Calculated properties

Formula	Symmetry	Case	Functional	Remark	Result	measured
Cd₂InN	Cmcm, orthorhombic	-	PET-MAD-S 1.6 (machine-learned potential)	doubtful: it relaxed to a cell whose proportions differ from the given one's by over 8%	formation energy 0.33 eV/atom	-
FePt₂Ni₅	P4/mmm, tetragonal	-	PET-OMat-S (machine-learned potential)	-	volume 12.2 Å³/atom	-
Mn₆GaPdN₂	Fm-3m, cubic	-	PET-OMat-S (machine-learned potential)	-	bulk modulus 101 GPa	-
NbW₂MoSi₈	P2/m, monoclinic	(010)-plane biaxial strain: +1%, cell clamped out of plane	PET-OMAD-S (machine-learned potential)	-	energy relative to the unstrained cell 3.905 meV/atom; mean in-plane stress, positive in tension 4.602 GPa	-
Hf₂Zr₃VN₆	C2, monoclinic	uniaxial strain ε = -1.5% along [010]	MACE-MPA-0 (machine-learned potential)	-	volume 11.5 Å³/atom	-
Li₂IrZn	F-43m, cubic	-	optB86b-vdW	-	density of states within about 0.2 eV of the Fermi level 0.315 states/eV per atom; mean Fermi velocity 5.887 10⁵ m/s	-
Pr₅Co₃Al₂	I2₁3, cubic	-	PBE	-	formation energy -0.20 eV/atom	-
hafnium diselenide (HfSe₂)	-	atomically thin sheet	HSE06	-	ionization energy 6.10 eV	-
ScCl	R-3m	-	r²SCAN+rVV10	-	volume 23.3 Å³/atom	-
L12 NiAu₃	Pm-3m, cubic	-	SevenNet-l3i5 (machine-learned potential)	-	bulk modulus 173 GPa	-
Cd₂Mg₂S₃Te	P3m1, trigonal	-	optB88-vdW	-	volume 27.0 Å³/atom	-
SnWO₅	I4mm, tetragonal	-	PBEsol	-	volume 18.6 Å³/atom	-
Pb₂SnTiO₆	Pmm2, orthorhombic	-	LDA	-	formation energy -2.24 eV/atom	-
GeBi₂S₂Te₂	R3m, rhombohedral	-	r²SCAN+rVV10	-	calculated smallest direct gap 0.239 eV	-
In₄Ga₂Se₅S	-	atomically thin sheet, -1.5% equibiaxial in-plane strain	PBE0@PBE	-	calculated band gap 3.47 eV	-
trigonal tellurium	P3₁21, trigonal	(0001)-plane biaxial strain: +2%, cell clamped out of plane	PBE+D3(BJ)	without LO-TO splitting	highest zone-center phonon frequency 127 cm-1	unstrained Te (hexagonal (trigonal) tellurium, P3121): highest zone-centre phonon = 141.1 cm⁻¹ (Raman)